Computed values

| crystal | space group | system | theory | result | observed |
|---|---|---|---|---|---|
| TaMnRu2 | P4/mmm | - | DFT (PBEsol) | a-axis lattice constant 4.247 angstrom; lattice constant c 3.164 angstrom; density 12.74 g cm⁻³; average nearest-neighbor distance 2.648 angstrom; average nearest-neighbor distance around Mn (CN = 8) 2.648 angstrom | - |
| Al4PAs3 | P-4m2 | +2% biaxial strain in the (001) plane | r2SCAN meta-GGA | a-axis lattice constant 4.057 angstrom; lattice constant c 11.02 angstrom; density 3.328 g cm⁻³; average nearest-neighbor distance 2.446 angstrom; shortest As–neighbor distance in the first coordination shell 2.465 angstrom; largest As–ligand distance in the first coordination shell 2.467 angstrom | - |
| Zr₃S₃Se₂Te | Cm, No. 8 | +0.75% isotropic strain within the (001) plane | r2SCAN+D3(BJ) | a-axis lattice constant 19.64 angstrom; lattice parameter b 3.790 angstrom; lattice constant c 6.227 angstrom; density 4.701 g cm⁻³; average nearest-neighbor distance 2.619 angstrom; shortest Se–neighbor distance in the first coordination shell 2.666 angstrom | - |
| Rh | P63/mmc | -2% biaxial strain in the (0001) plane | r2SCAN meta-GGA | a-axis lattice constant 2.634 angstrom; lattice constant c 8.896 angstrom; density 12.79 g cm⁻³; average nearest-neighbor distance 2.634 angstrom; shortest Rh–neighbor distance in the first coordination shell 2.634 angstrom; largest Rh–ligand distance in the first coordination shell 2.694 angstrom | unstrained Rh (fcc, Fm-3m): density 12420 kg/m³ |
| BaCu₂Al | C2/m, No. 12 | - | r2SCAN meta-GGA | a-axis lattice constant 7.495 angstrom; lattice parameter b 4.329 angstrom; lattice constant c 6.180 angstrom; density 5.279 g cm⁻³; average nearest-neighbor distance 2.663 angstrom; average nearest-neighbor distance around Ba (CN = 14) 3.588 angstrom | - |
| RbAgF2 | R-3m | - | r2SCAN meta-GGA | a-axis lattice constant 4.032 angstrom; lattice constant c 21.07 angstrom; density 3.886 g cm⁻³; average nearest-neighbor distance 2.214 angstrom | - |
| H₄SnP₂F₂ | C2/m, No. 12 | -1% isotropic strain within the (001) plane | r2SCAN+D3(BJ) | a-axis lattice constant 12.16 angstrom; lattice parameter b 3.959 angstrom; lattice constant c 5.482 angstrom; density 2.904 g cm⁻³; average nearest-neighbor distance 1.609 angstrom; shortest H–neighbor distance in the first coordination shell 1.405 angstrom | - |
| GeC | R-3m, No. 166 | +1.5% isotropic strain within the (10-10) plane | r2SCAN meta-GGA | a-axis lattice constant 3.231 angstrom; lattice constant c 16.64 angstrom; density 5.551 g cm⁻³; average nearest-neighbor distance 1.793 angstrom; shortest Ge–neighbor distance in the first coordination shell 2.002 angstrom; largest Ge–ligand distance in the first coordination shell 2.016 angstrom | - |
| Pb₅SnS₄Se₂ | P-3m1, No. 164 | - | r2SCAN meta-GGA | a-axis lattice constant 4.253 angstrom; lattice constant c 20.85 angstrom; density 7.327 g cm⁻³; average nearest-neighbor distance 2.996 angstrom | - |
| NbCrN | P4/nmm | +2% uniaxial strain along [001] | r2SCAN meta-GGA | a-axis lattice constant 2.999 angstrom; lattice constant c 7.505 angstrom; density 7.818 g cm⁻³; average nearest-neighbor distance 2.094 angstrom; shortest Cr–neighbor distance in the first coordination shell 2.069 angstrom; largest Cr–ligand distance in the first coordination shell 2.069 angstrom | unstrained NbCrN (P4/nmm): a = 3.029, c = 7.36 Å (powder X-ray diffraction) |
| trigonal Se | P3₁21, No. 152 | - | r2SCAN+D3(BJ) | a-axis lattice constant 4.316 angstrom; density 4.856 g cm⁻³ | a = 4.364, c = 4.959 Å (trigonal (A8)), density 4.81 g/cm³ (hexagonal chains, 298 K) |
| ordered Na₀.₅Li₀.₅GaS₂ | I-4, No. 82 | - | r2SCAN meta-GGA | a-axis lattice constant 5.972 angstrom; lattice constant c 9.709 angstrom; density 2.855 g cm⁻³; average nearest-neighbor distance 2.360 angstrom | - |
| MgCuP | F-43m, No. 216 | - | r2SCAN meta-GGA | a-axis lattice constant 5.792 angstrom; density 4.061 g cm⁻³; average nearest-neighbor distance 2.508 angstrom; shortest Cu nearest-neighbor distance 2.508 angstrom | - |
| SrPtGaSn₂ | Fmm2, No. 42 | - | r2SCAN meta-GGA | a-axis lattice constant 6.649 angstrom; lattice parameter b 6.662 angstrom; lattice constant c 10.92 angstrom; density 8.101 g cm⁻³; average nearest-neighbor distance 2.738 angstrom; average nearest-neighbor distance around Sr (CN = 17) 3.602 angstrom | - |
| niggliite (PtSn) | - | - | r2SCAN meta-GGA | a-axis lattice constant 4.136 angstrom; lattice constant c 5.477 angstrom; density 12.84 g cm⁻³; average nearest-neighbor distance 2.746 angstrom; shortest Pt–neighbor distance in the first coordination shell 2.739 angstrom; largest Pt–ligand distance in the first coordination shell 2.753 angstrom | a = 4.103, c = 5.428 Å (NiAs type), density 13.18 g/cm³ (niggliite, nickeline group) |
| Al3P2As | Imm2 | - | DFT (PBEsol) | a-axis lattice constant 3.916 angstrom; lattice parameter b 11.74 angstrom; lattice constant c 5.535 angstrom; density 2.842 g cm⁻³; average nearest-neighbor distance 2.380 angstrom; shortest P–neighbor distance in the first coordination shell 2.368 angstrom | - |
| RhIn₂ | Cmc2₁, No. 36 | -1.5% [001] uniaxial strain | r2SCAN meta-GGA | a-axis lattice constant 3.042 angstrom; lattice parameter b 13.27 angstrom; lattice constant c 6.559 angstrom; density 8.343 g cm⁻³; average nearest-neighbor distance 2.665 angstrom; shortest In–neighbor distance in the first coordination shell 2.649 angstrom | - |
| Ta₃CN₂ | Ima2, No. 46 | - | r2SCAN meta-GGA | a-axis lattice constant 5.851 angstrom; lattice parameter b 9.041 angstrom; lattice constant c 5.271 angstrom; density 13.88 g cm⁻³; average nearest-neighbor distance 2.087 angstrom | - |
| NiCu₂Zn | P4/mmm, No. 123 | - | DFT (PBEsol) | a-axis lattice constant 3.542 angstrom; lattice constant c 3.646 angstrom; density 9.116 g cm⁻³; average nearest-neighbor distance 2.505 angstrom | a = 3.635, c = 3.635 Å (diffraction) |
| SrNiCuGa | R3m, No. 160 | - | r2SCAN meta-GGA | a-axis lattice constant 4.193 angstrom; lattice constant c 15.76 angstrom; density 5.804 g cm⁻³; average nearest-neighbor distance 2.564 angstrom | - |
| ordered InP₀.₂₅As₀.₂₅Sb₀.₅ | I-42m, No. 121 | - | r2SCAN meta-GGA | a-axis lattice constant 6.277 angstrom; lattice constant c 12.59 angstrom; density 5.414 g cm⁻³; average nearest-neighbor distance 2.664 angstrom; average nearest-neighbor distance around In (CN = 4) 2.723 angstrom | - |
| Bi₂WO₆ | Aea2, No. 41 | under 6 GPa | r2SCAN meta-GGA | a-axis lattice constant 5.431 angstrom; lattice parameter b 15.99 angstrom; lattice constant c 5.400 angstrom; density 9.885 g cm⁻³; average nearest-neighbor distance 1.987 angstrom; largest W–ligand distance in the first coordination shell 1.861 angstrom | Bi2WO6 (Aea2): a = 5.461 Å (nanostructure, powder XRD, on the paper's own axes); Bi2WO6 (Pca21) at ambient pressure: density 9.5 g/cm³ |
| Pb₂CdSe₂Te | Cm, No. 8 | - | r2SCAN meta-GGA | a-axis lattice constant 7.522 angstrom; lattice parameter b 4.343 angstrom; lattice constant c 10.62 angstrom; density 7.777 g cm⁻³; average nearest-neighbor distance 3.012 angstrom; average nearest-neighbor distance around Se (CN = 6) 3.042 angstrom | - |
| LiSr₂NTe | P4/mmm, No. 123 | - | r2SCAN meta-GGA | a-axis lattice constant 5.282 angstrom; lattice constant c 4.280 angstrom; density 4.502 g cm⁻³; average nearest-neighbor distance 2.592 angstrom | - |
| AgCuZnGeTe₄ | I-4, No. 82 | - | r2SCAN meta-GGA | a-axis lattice constant 6.130 angstrom; lattice constant c 12.29 angstrom; density 5.897 g cm⁻³; average nearest-neighbor distance 2.607 angstrom; shortest Te–neighbor distance in the first coordination shell 2.556 angstrom; largest Te–ligand distance in the first coordination shell 2.742 angstrom | - |
| Cd3ZnSeTe3 | R3m | - | HSE06 hybrid DFT | a-axis lattice constant 4.489 angstrom; lattice constant c 44.11 angstrom; density 5.593 g cm⁻³; average nearest-neighbor distance 2.697 angstrom | - |
| CaScLi₂Ga₂ | P-3m1, No. 164 | +3% isotropic strain within the (0001) plane | r2SCAN meta-GGA | a-axis lattice constant 4.667 angstrom; lattice constant c 6.894 angstrom; density 3.043 g cm⁻³; average nearest-neighbor distance 2.858 angstrom; shortest Li–neighbor distance in the first coordination shell 2.697 angstrom; largest Li–ligand distance in the first coordination shell 3.356 angstrom | - |
| ordered In₀.₅Al₀.₅P₀.₇₅Sb₀.₂₅ | R3m, No. 160 | +2% isotropic strain within the (11-20) plane | HSE06 hybrid DFT | a-axis lattice constant 4.194 angstrom; lattice constant c 41.39 angstrom; density 4.002 g cm⁻³; average nearest-neighbor distance 2.485 angstrom; shortest P–neighbor distance in the first coordination shell 2.388 angstrom; largest P–ligand distance in the first coordination shell 2.584 angstrom | - |
| CuHgInTe₃ | P1, No. 1 | - | r2SCAN meta-GGA | a-axis lattice constant 4.479 angstrom; lattice parameter b 6.360 angstrom; lattice constant c 7.774 angstrom; density 6.594 g cm⁻³; average nearest-neighbor distance 2.659 angstrom; average nearest-neighbor distance around Te (CN = 4) 2.756 angstrom | - |
| BaMg2N2 | P-3m1 | - | r2SCAN meta-GGA | a-axis lattice constant 3.673 angstrom; lattice constant c 6.699 angstrom; density 4.538 g cm⁻³; average nearest-neighbor distance 2.333 angstrom; average nearest-neighbor distance around Ba (CN = 6) 2.897 angstrom | - |
| BaSr2S3 | P-3m1 | - | r2SCAN meta-GGA | a-axis lattice constant 4.360 angstrom; lattice constant c 10.71 angstrom; density 3.848 g cm⁻³; average nearest-neighbor distance 3.068 angstrom | - |
| ordered CdGe₀.₅Si₀.₅Bi₂ | I-4, No. 82 | under 3 GPa | r2SCAN meta-GGA | a-axis lattice constant 6.474 angstrom; lattice constant c 12.27 angstrom; density 7.504 g cm⁻³; average nearest-neighbor distance 2.702 angstrom; ⟨dNN⟩ (Bi site, 4-fold coordination) 2.757 angstrom | - |